compound; space group; method; result; experimental value
MAX-phase GaMn2C; -; HSE06; "elastic constant C13 25.66 GPa; elastic constant C33 197.4 GPa; elastic constant C44 90.37 GPa; largest spin moment on one atom 3.171 μB; Poisson's ratio (Hill average) 0.110; longitudinal speed of sound in a polycrystal 5.597 km/s"; GaMn2C (P63/mmc): ordered moment 1.51 μB (film, 150 nm, for Mn, 300 K, neutron diffraction)
trigonal HgCdMg2Te4; No. 156; PBEsol; "elastic constant C13 26.41 GPa; elastic constant C33 62.57 GPa; elastic constant C44 10.31 GPa; Poisson's ratio (Hill average) 0.356; longitudinal speed of sound in a polycrystal 3.207 km/s; transverse speed of sound in a polycrystal 1.517 km/s"; -